Crystal	Symmetry	System	Theory	Average volume per atom [Å3/atom]	experiment
ordered Hf0.5Ti0.5Ag5	I4/mmm, no. 139	-	PBEsol	16.9	-
TiSOCl6	P-1, no. 2	-3% biaxial strain in the (001) plane	r2SCAN+D3(BJ)	23.5	-
Fe3RuTi4	I4/mmm, no. 139	-	PBEsol	12.8	-
tetragonal spinel V2ZnO4	-	-	PBEsol	10.3	V2ZnO4 (Fd-3m): volume = 10.62 Å³/atom (diffraction)
Ag4Ni3Co	R3m, no. 160	-	MACE-MPA-0 (machine-learned potential)	14.6	-
AlCu3Nb	Cmcm, no. 63	-	HSE06	13.6	-
YRu4Si6	I-42m	-4.5% uniaxial strain along [110]	PBEsol	15.6	-
ordered Sn1.5SiGe0.5N4	Cm, no. 8	-	vdW-DF-cx	11.2	-
EuSe2	P4/nmm, no. 129	-	r2SCAN	24.5	-
Ag3PSe4	P-43m, no. 215	-	PBEsol	24.3	-
Ti2Ba3O7	Imm2, no. 44	-1% biaxial strain in the (010) plane	PET-MAD-S 1.6+D3(BJ) (machine-learned potential)	14.0	-
MnRuZnGa	F-43m	spins parallel	optB86b-vdW	13.4	-
TiSn3O8	Immm	-1% biaxial strain in the (001) plane	r2SCAN	11.5	-
scheelite-type CaMoO4	I41/a	at 2 GPa	r2SCAN	12.7	CaMoO4 (I41/a) at ambient pressure: volume = 12.99 Å³/atom (298 K, diffraction)
IrBa2O4	I4/mmm, no. 139	-	PBEsol	15.1	-
AlB4Sb3As2	R3m, no. 160	+2.25% uniaxial strain along [11-20]	MACE-MPA-0 (machine-learned potential)	18.3	-